First-principles data

Calculations on LuBaRbF$_{6}$ (P$\bar{6}$, No. 174) with PBEsol yield a volume per atom of 15 Å^3/atom.
Calculations on tripotassium phosphide (K$_{3}$P) (P$\bar{3}$c1, No. 165) with HSEsol yield a calculated smallest direct band-gap energy E$_{g}$,dir of 0.94 eV, a density of 1.81 g cm⁻³ and an E$_{hull}$ (compound itself excluded from the hull) of -11 meV/atom.
With HSE06, we obtain for TcBa$_{2}$O$_{4}$ (I4/mmm, No. 139) a calculated smallest direct band-gap energy E$_{g}$,dir of 3.07 eV, a density of 6.73 g cm⁻³ and an E$_{hull}$ (compound itself excluded from the hull) of -25 meV/atom.
With PBE, we obtain for IrLuC (P2$_{1}$3, No. 198) a density of 14.18 g cm⁻³, an E$_{hull}$ (compound itself excluded from the hull) of 179 meV/atom, an E$_{coh}$ of 6.87 eV per atom and a density of states at the Fermi energy of 0.31 per eV per atom.
Calculations on Li3YBi2 (P-3m1) with r2SCAN+rVV10 yield a magnetic moment of 0.0 μ_B/atom.
Calculations on titanous chloride (TiCl$_{3}$) (R$\bar{3}$c, No. 167) with r2SCAN+rVV10 yield a volume per atom of 22 Å^3/atom. As measured, TiCl3 (R-3) has a volume of 24.04 Å³/atom (diffraction).
With r2SCAN+rVV10, we obtain for Ba2InO3F (P4/nmm) a volume per atom of 17 Å^3/atom.
With PBE, we obtain for Be$_{2}$CaSi$_{2}$ (I4/mmm, No. 139) a density of 2.52 g cm⁻³, an E$_{coh}$ of 3.93 eV per atom and a density of states at the Fermi energy of 0.21 per eV per atom.
Calculations on Ba2Mn2GeSb3 (Imm2) with r²SCAN yield a density of 5.60 g cm⁻³ and an E$_{coh}$ of 3.44 eV per atom.
With r²SCAN, we obtain for BaFeAs2 (Imm2) a density of 5.81 g cm⁻³ and an E$_{coh}$ of 3.87 eV per atom.
Calculations on HBr$_{2}$ (C2/m, No. 12) with r2SCAN+rVV10 yield a calculated bandgap of 2.4 eV.
With r²SCAN, we obtain for WVInO$_{7}$ (R3, No. 146) an enthalpy of formation of -2.3 eV per atom.
With r²SCAN, we obtain for CoGdF$_{6}$ (R$\bar{3}$, No. 148) a calculated bandgap of 2.6 eV.
With HSE06, we obtain for KCuHfSe3 (Cmcm) a magnetic moment of 0.0 μ_B/atom.
With vdW-DF3-opt2, we obtain for Hg2HfI6 (R-3) a magnetic moment of 0.0 μ_B/atom.
Calculations on Rh$_{2}$Er$_{4}$Ca$_{3}$Po$_{2}$ (Imm2, No. 44) with r²SCAN yield an enthalpy of formation of -0.8 eV per atom.